Formula & Symmetry & System & Functional & Remark & Result & experiment \\
\hline
MoZn2Ga & P4/mmm & - & PET-OMat-S (machine-learned potential) & - & bulk modulus B 123 GPa & - \\
Zr$_{6}$NiInGa & #174 & - & PET-OMat-S (machine-learned potential) & - & v$_{t}$ (polycrystal) 2.488 km s⁻¹; Debye characteristic temperature from elastic data 301.1 K & - \\
GaAl3N4 & C2/m & -1% biaxial strain in the (001) plane & MGGAC & - & calculated electronic band gap 4.51 eV & Al0.75Ga0.25N (alloy, wurtzite, P63mc): band gap = 5.25 eV (film, 300 K, deep-UV photoluminescence) \\
BaSbAs & #156 & - & PBEsol & - & bulk modulus B 43 GPa & - \\
VFe$_{4}$AlGe$_{2}$ & #166 & - & r2SCAN & - & mean atomic volume 11.3 Å3/atom & - \\
Hf$_{2}$ZnN & #166 & +1.2% biaxial strain in the (0001) plane & r2SCAN & - & mean atomic volume 15.6 Å3/atom & - \\
Cs2Li4Br5Cl & I-42m & - & CAM-B3LYP & - & calculated minimum direct band gap 8.868 eV & - \\
MgZnO$_{2}$ & #65 & +1.5% biaxial strain in the (001) plane & r2SCAN & - & maximum first-shell O–neighbour separation r$_{max}$ 2.017 angstrom; strain along the (001) plane normal -1.422 % & - \\
VFeCoSi & #216 & - & LDA & - & mean atomic volume 10.6 Å3/atom & - \\
HfIn2Sn & I-4m2 & - & PET-OMat-S (machine-learned potential) & - & heat of formation -0.08 eV per atom & - \\
TlCdInI3Br3 & P1 & - & r2SCAN & - & mean atomic volume 38.4 Å3/atom & - \\
TaMoGa & #107 & - & PBEsol & - & resistivity ρ at 300 K 38.9 μΩ·cm & - \\
MgPb$_{2}$Sn$_{2}$S$_{5}$ & #44 & on the lattice of MgPb2Sn2Se5 & M06-SX & doubtful: the cells may differ in a second way, such as a distortion that only some of them made, so their differences needn't come from the stated change & calculated minimum direct band gap 1.345 eV & - \\
ZrMoSe3Te & P3m1 & -0.5% biaxial strain in the (0001) plane & OFR2 & - & average DOS within approximately ±0.2 eV of the Fermi level 0.393 states/eV per atom & - \\
Ga3AlAs3Sb & Amm2 & - & GFN1-xTB (tight binding) & - & bulk modulus B 58 GPa & - \\
Zr$_{4}$AuSnC$_{2}$ & #187 & - & LDA & - & calculated electronic band gap 0.00 eV & - \\
ScLaPt2Al2 & P-3m1 & - & r2SCAN+SOC & - & average DOS within approximately ±0.2 eV of the Fermi level 0.660 states/eV per atom & - \\
Pt$_{3}$Ni$_{2}$In & #123 & - & vdW-DF-C09 & doubtful: it includes the strain energy of another functional's geometry & heat of formation -0.13 eV per atom & - \\
L12 Cu$_{3}$Ag & #221 & - & LDA & - & lowest optical phonon frequency at Γ (imaginary shown as negative) 145.1 1/cm & - \\
Hf$_{2}$TiS$_{6}$ & #164 & - & rev-vdW-DF2 & - & lowest optical phonon frequency at Γ (imaginary shown as negative) 31.90 1/cm & - \\
MgLaCu$_{2}$ & #225 & +3.6% biaxial strain in the (111) plane, other dimensions held & optB88-vdW & doubtful & strain energy per atom 16.05 meV atom⁻¹ & - \\
ScCoNiB$_{2}$ & #119 & - & SevenNet-0 (machine-learned potential) & without LO-TO splitting & ω$_{max}$(Γ) 468 1/cm & - \\
CdI2-type SiS2 & P-3m1 & at 3 GPa & rev-vdW-DF2 & - & lowest optical phonon frequency at Γ (imaginary shown as negative) 242.6 1/cm; average lattice thermal conductivity at 300 K 28.28 W/m·K; phonon thermal conductivity perpendicular to the c-axis at 300 K 38.51 W/m·K; c-axis lattice thermal conductivity at 300 K 7.822 W/m·K; mean κ$_{lat}$ of the monoisotopic crystal at T = 300 K 28.81 W/m·K & - \\
RuIr5 & Cmmm & +2% biaxial strain in the (001) plane & r2SCAN+SOC & - & average DOS within approximately ±0.2 eV of the Fermi level 0.889 states/eV per atom & - \\